Calculated properties

mBEEF predicts that CaNiAgSi$_{2}$ (F222, No. 22) has an electronic density of states near the Fermi level (within about 0.4 eV) of 0.489 states/eV per atom.

DFT (PBEsol) predicts that Sn2SSe (I41/amd) has a mean atomic volume of 25.0 Å³/atom.

BEEF-vdW gives Mo3RhAl4 (Cmmm) (on the lattice of Ru3RhAl4) an electronic density of states near the Fermi level (within about 0.2 eV) of 0.704 states/eV per atom.

DFT (PBEsol) gives Nb10PbSi (C2/m) a lowest optical-branch frequency at the BZ center (negative for an imaginary mode) of 48.11 cm-1.

DFT (r2SCAN) predicts that NbMoSi$_{4}$C$_{6}$ (Pmm2, No. 25) has a mean atomic volume of 11.4 Å³/atom.

DFT (r2SCAN) gives ordered Ta$_{0.5}$Nb$_{0.5}$Mo$_{4}$ (Cmmm, No. 65) ((001) biaxial strain, ε = -1%) an electronic density of states near the Fermi level (within about 0.2 eV) of 0.439 states/eV per atom, a total energy per atom referenced to zero strain of 4.164 meV atom⁻¹ and a mean biaxial stress (tension positive) of -4.205 GPa.

PBEsol+DMFT gives Ti$_{2}$Zr$_{2}$N$_{3}$ (C2/m, No. 12) a calculated VBM–CBM gap of 0.00 eV.

DFT (r2SCAN) predicts that ZrV$_{2}$C$_{2}$ (Immm, No. 71) has an electronic density of states near the Fermi level (within about 0.2 eV) of 0.365 states/eV per atom, an intraband plasma frequency ω$_{p}$ (isotropic average) of 3.628 eV and an orientation-averaged ρλ product of 16.45 10⁻¹⁶ Ω m².

DFT (r2SCAN) gives Ru$_{7}$Cu (Cmm2, No. 35) an electronic density of states near the Fermi level (within about 0.2 eV) of 0.938 states/eV per atom.

PET-MAD-S 1.6 (machine-learned potential) predicts that ordered In$_{0.375}$Al$_{0.625}$P$_{0.75}$As$_{0.25}$ (R3m, No. 160) has a lowest optical-branch frequency at the BZ center (negative for an imaginary mode) of 31.59 cm-1, a direction-averaged lattice contribution to the thermal conductivity at 300 K of 24.07 W/(m K), a lattice contribution to the thermal conductivity normal to the c axis at 300 K of 30.77 W/(m K), a lattice thermal conductivity κ$_{L}$ along c at 300 K of 10.66 W/(m K) and an average lattice thermal conductivity of the isotopically pure crystal at 300 K of 24.11 W/(m K).

SevenNet-0 (machine-learned potential) predicts that CsCl-type CdO has an energy relative to wurtzite of 402.8 meV atom⁻¹.

MVS gives LuLi$_{2}$GaS$_{4}$ (I-4, No. 82) an electron band mass of 0.69 mₑ.

TM predicts that Ba$_{2}$NiSbO$_{6}$ (Fm-3m, No. 225) has a mean atomic volume of 12.9 Å³/atom.

r²SCAN+SOC gives Nb$_{3}$Ru$_{6}$In$_{2}$Ga (Immm, No. 71) a mean atomic volume of 15.5 Å³/atom.

DFT (r2SCAN) predicts that γ-Nb$_{4}$N$_{3}$ (I4/mmm, No. 139) (remark: without LO-TO splitting) has a highest-frequency Γ mode without LO–TO splitting of 607 cm-1.

DFT (PBEsol) predicts that ordered In$_{0.25}$Ga$_{0.25}$Al$_{0.5}$Sb (P-4m2, No. 115) has a mean atomic volume of 30.3 Å³/atom.

When WO3 (P4/nmm) is measured, the volume is 13.83 Å³/atom (diffraction). HISS gives WO3 (P21/c) a mean atomic volume of 13.5 Å³/atom.

DFT (LDA) gives K$_{2}$ZnSiTe$_{4}$ (I-42m, No. 121) a bulk modulus B of 25 GPa.

rev-vdW-DF2 gives ZrTiMoCu (F-43m, No. 216) (remark: doubtful: it includes the strain energy of another functional's geometry) a ΔH$_{f}$ of -0.10 eV/atom.

vdW-DF2 predicts that Sr$_{2}$GeSe$_{4}$ (P2$_{1}$/m, No. 11) has a ΔH$_{f}$ of -1.33 eV/atom.

GAM gives KAg$_{3}$SnSe$_{4}$ (P-43m, No. 215) a direction-averaged hole mass m$_{h}$ (harmonic mean) of 0.923 mₑ, a Voigt–Reuss–Hill shear modulus of 2.37 GPa, a polycrystalline Young's modulus (Hill) of 6.78 GPa, a c$_{11}$ of 21.15 GPa and a c$_{12}$ of 13.01 GPa.

DFT (PBEsol) predicts that RbAuSe$_{2}$O$_{8}$ (P-1, No. 2) has a Voigt–Reuss–Hill shear modulus of 5.45 GPa, a polycrystalline Young's modulus (Hill) of 14.29 GPa, a maximum zone-centre phonon frequency ω$_{max}$ of the modelled cell of 942.9 cm-1, a Poisson's ratio from the Hill-averaged bulk and shear moduli of 0.310, an aggregate compressional wave velocity V$_{P}$ of 2.050 km s⁻¹ and a speed of sound (shear waves, polycrystal) of 1.075 km s⁻¹.

DFT (PBEsol) predicts that Lu$_{2}$B (R-3m, No. 166) (keeping the Gd$_{2}$B lattice) has an average nearest-neighbor distance of 2.522 Å and an average of the 3 shortest interatomic distances from the Lu site of 2.522 Å.

DFT (PBEsol) gives SrPbAlNbO$_{6}$ (F-43m, No. 216) a calculated VBM–CBM gap of 3.02 eV.

DFT (r2SCAN) predicts that NaBaScWO6 (F-43m) (remark: doubtful) has a direction-averaged hole mass m$_{h}$ (harmonic mean) of 1.577 mₑ.

PET-OMat-S (machine-learned potential) gives Co$_{2}$FeGa (P4/mmm, No. 123) (remark: without LO-TO splitting) a highest-frequency Γ mode without LO–TO splitting of 280 cm-1.

PET-OMAD-S (machine-learned potential) predicts that LaY$_{3}$ (Pm-3m, No. 221) has a Voigt–Reuss–Hill shear modulus of 14.60 GPa, a polycrystalline Young's modulus (Hill) of 38.09 GPa, a maximum zone-centre phonon frequency ω$_{max}$ of the modelled cell of 115.7 cm-1, an enthalpy of mixing ΔH$_{mix}$ with respect to pure Fm-3m lanthanum and Fm-3m yttrium of 86.65 meV atom⁻¹, a Poisson's ratio from the Hill-averaged bulk and shear moduli of 0.305 and an aggregate compressional wave velocity V$_{P}$ of 3.139 km s⁻¹.

MACE-MPA-0 (machine-learned potential) predicts that La4Ni2Zn2BC (I4/mmm) has a lowest optical-branch frequency at the BZ center (negative for an imaginary mode) of -33.99 cm-1.

DFT (r2SCAN) gives ordered Cs$_{0.5}$Li$_{0.5}$CuBr$_{2}$ (I222, No. 23) (+1% uniaxial strain parallel to [100]) a lowest optical-branch frequency at the BZ center (negative for an imaginary mode) of 15.35 cm-1, an average electronic part of the relative permittivity of 3.011 and an orientationally averaged refractive index in the long-wavelength limit of 1.735.

DFT (PBEsol) predicts that CuHg$_{2}$InSe$_{4}$ (I-4, No. 82) ((001) biaxial strain, ε = -0.5%) has a mean atomic volume of 26.3 Å³/atom.

PET-OMat-S+D3(BJ) (machine-learned potential) predicts that SnCl$_{3}$Br (Pmn2$_{1}$, No. 31) (remark: without LO-TO splitting) has a highest-frequency Γ mode without LO–TO splitting of 369 cm-1.

DFT (r2SCAN) predicts that orthorhombic SrCuO$_{2}$ has a mean atomic volume of 13.5 Å³/atom.